{"formula": "K2NiFeO4", "sg": "I-4", "xc": "r2SCAN+U", "volume per atom [Å^3/atom]": 15.3}
{"formula": "MnRu", "sg": "P63/mmc", "xc": "PBE", "volume per atom [Å^3/atom]": 13.0}
{"formula": "VOBr", "sg": "Pmmn", "xc": "PBE", "volume per atom [Å^3/atom]": 20.5, "experimental value": "volume 17.92 Å³/atom (diffraction)"}
{"formula": "Sc2Ir5Si2B", "sg": "P4/mbm", "xc": "r²SCAN", "volume per atom [Å^3/atom]": 14.3}
{"formula": "CePt2B2", "sg": "Fddd", "xc": "r²SCAN", "volume per atom [Å^3/atom]": 15.8}
{"formula": "CsCoF4", "sg": "P4/mmm", "xc": "r2SCAN+U", "volume per atom [Å^3/atom]": 16.5, "experimental value": "CsCoF4 (I-4c2): volume 16.69 Å³/atom (diffraction)"}
{"formula": "Cs5Ni2Cl9", "sg": "C2/m", "xc": "r2SCAN+U", "volume per atom [Å^3/atom]": 33.0}
{"formula": "MnRuSi", "sg": "Pnma", "xc": "r²SCAN", "volume per atom [Å^3/atom]": 14.0}
{"formula": "La2Fe2N5", "sg": "P4/mmm", "xc": "r²SCAN", "volume per atom [Å^3/atom]": 12.4}
{"formula": "Cs2ZnSn4", "sg": "Pmmn", "xc": "PBE", "volume per atom [Å^3/atom]": 40.2}
{"formula": "HfOsSi", "sg": "P-62m", "xc": "r²SCAN", "volume per atom [Å^3/atom]": 15.6}
{"formula": "Cs2SnO2F2", "sg": "I4/mmm", "xc": "r²SCAN", "volume per atom [Å^3/atom]": 18.8}
{"formula": "CeRuGa", "sg": "C2/m", "xc": "r²SCAN", "volume per atom [Å^3/atom]": 20.2}
{"formula": "MnMoO4", "sg": "I4_1/a", "xc": "PBE+U", "volume per atom [Å^3/atom]": 12.1, "experimental value": "MnMoO4 (C2/m): volume 14.23 Å³/atom (diffraction)"}
{"formula": "CsPbLuF6", "sg": "P-1", "xc": "PBE", "volume per atom [Å^3/atom]": 17.6}
{"formula": "TiCrGe", "sg": "I4/mmm", "xc": "r²SCAN", "volume per atom [Å^3/atom]": 15.2}